Calculations on KBa3Ru2O9 (P-3m1) with HSE12s (remark: not the ground state) yield a largest atomic spin magnetic moment of 1.533 μB.
Calculations on RbTiSe2 (C2/c) with HSE03 yield a largest atomic spin magnetic moment of 0.878 μB.
Calculations on Li₂BaMnV₂O₈ (P3̄, #147) with r²SCAN+rVV10 yield a largest atomic spin magnetic moment of 4.287 μB.
Calculations on Na3FeF6 (P21/c) with vdW-DF2 yield a largest atomic spin magnetic moment of 4.140 μB.
Calculations on the (11-20) surface of BaCo2F6 (P-31m) (5.3 Å film) with r²SCAN+rVV10 yield a largest atomic spin magnetic moment of 2.605 μB.
With optB88-vdW, we obtain for Mn₂SCl₂ (C2/m, #12) a largest atomic spin magnetic moment of 4.431 μB.
With MVS, we obtain for the (001) surface of Ni₈Sb (I4/mmm, #139) (5.4 Å thick layer) a largest atomic spin magnetic moment of 0.669 μB.
With r²SCAN+rVV10, we obtain for CuNiV₂O₇ (Cc, #9) a largest atomic spin magnetic moment of 1.638 μB and a ΔH_mix relative to Cu₂V₂O₇ (C2/c) and Ni₂V₂O₇ (C2/c) of 0.816 meV atom⁻¹.
Calculations on Sc₂TiVO₆ (R3, #146) with r²SCAN+D3(BJ)-ATM (remark: not the ground state) yield a largest atomic spin magnetic moment of 2.086 μB.
Calculations on SrPuO₄ (R3̄m, #166) with HSE yield a largest atomic spin magnetic moment of 2.433 μB.
Calculations on NaCu2H2Se2O10 (C2/m) with r²SCAN yield a largest atomic spin magnetic moment of 0.343 μB.
With HISS, we obtain for a (010)-cut slab of MgOsO₄ (thickness ≈ 13 Å, indexed as {110} in the underlying tetragonal cell, Se substituted for the outermost O) (remark: doubtful: the result may have an error that comes from the set-up or the analysis) a largest atomic spin magnetic moment of 0.966 μB.
With mBEEF, we obtain for neutral V_N in RbC₂N₂I₃ (Pmmn, #59) (32 atoms/cell) (remark: doubtful: differences from other cells or methods may come from unequal k-meshes, smearings or other settings) a largest atomic spin magnetic moment of 0.469 μB.
Calculations on stannite-type CuMn2InSe4 (I-42m) with r²SCAN yield a largest atomic spin magnetic moment of 4.354 μB.
With r²SCAN+D3(BJ), we obtain for Cd₆Hg₄Zn₂SbSe₁₁ (Cm, #8) (remark: doubtful: the moment doesn't fit the electron count, so bands are partly filled on this k-mesh) a largest atomic spin magnetic moment of 0.208 μB.
Calculations on C_O (next to 2 Sn) in lanthanum stannate (Fd3̄m, #227) (substituted fraction x = 1/28) with GGA-PBEsol (remark: doubtful: two programs disagree under PBEsol) yield a largest atomic spin magnetic moment of 1.115 μB.
With GGA-PBEsol, we obtain for Re substituting for Sr (6-fold site) in Sr3SiO5 (P4/ncc) (1 in 12) (remark: doubtful: two programs disagree under PBEsol) a largest atomic spin magnetic moment of 2.359 μB.
With HSE, we obtain for the (112̄0) surface of Ce₂O₂S (P3̄m1, #164) (7.8 Å thick layer) a largest atomic spin magnetic moment of 0.909 μB.
With PBEsol+SOC, we obtain for bandylite (H₄CuBO₄Cl) a largest atomic spin magnetic moment of 0.659 μB and a largest magnitude of the atomic orbital moment μ_L of 0.120 μB.
With LDA+U, we obtain for the (0001) surface of FeCuO₃ (R3̄, #148) (4.5 Å thick layer) (remark: not the ground state) a largest atomic spin magnetic moment of 2.945 μB.
With HSE, we obtain for MnPtS4 (P2/m) a largest atomic spin magnetic moment of 3.498 μB.
Calculations on the (100) surface of Fe₇Co (I4/mmm, #139) (4.0 Å thick layer) with HSE yield a largest atomic spin magnetic moment of 3.204 μB.
Calculations on SrV₃O₇ (Pmmn, #59) with PBEsol+U+SOC yield a largest atomic spin magnetic moment of 1.046 μB and a largest magnitude of the atomic orbital moment μ_L of 0.013 μB.
Calculations on Ca3NiMnO6 (R-3c) with PBEsol+U (remark: not the ground state) yield a largest atomic spin magnetic moment of 2.574 μB. In the lab, it shows an ordered moment of 2.2 μB (for Mn, neutron powder diffraction).
Calculations on the (11-20) surface of KGdS2 (R-3m) (4.0 Å film) with PBEsol+SOC yield a largest atomic spin magnetic moment of 6.754 μB and a largest magnitude of the atomic orbital moment μ_L of 0.028 μB.
Calculations on the (112̄0) surface of CsCrTe₂ (R3̄m, #166) (8.3 Å thick layer) with GGA-PBEsol yield a largest atomic spin magnetic moment of 3.216 μB.
With r²SCAN, we obtain for Cu₄MnSi₂S₇ (P1, #1) a largest atomic spin magnetic moment of 4.302 μB.
With r²SCAN+rVV10, we obtain for Rb2NaCrF6 (Fm-3m) a largest atomic spin magnetic moment of 2.543 μB.
With HSE, we obtain for Lu substituting for Ca in CaWO4 (C2/c) (1 in 4) (remark: doubtful: differences from other cells or methods may come from unequal k-meshes, smearings or other settings) a largest atomic spin magnetic moment of 0.434 μB.
With SCAN, we obtain for MnBeSe2 (P-4m2) a largest atomic spin magnetic moment of 4.308 μB.
Calculations on the (110) surface of Cs₂MnCl₆ (Fm3̄m, #225) (14.3 Å thick layer) with GGA-PBEsol yield a largest atomic spin magnetic moment of 2.782 μB.
Calculations on a two-dimensional (2D) nanosheet of Mn₂NiO₈ (P3̄, #147) (2-layer slab) with r²SCAN+rVV10 yield a largest atomic spin magnetic moment of 1.492 μB.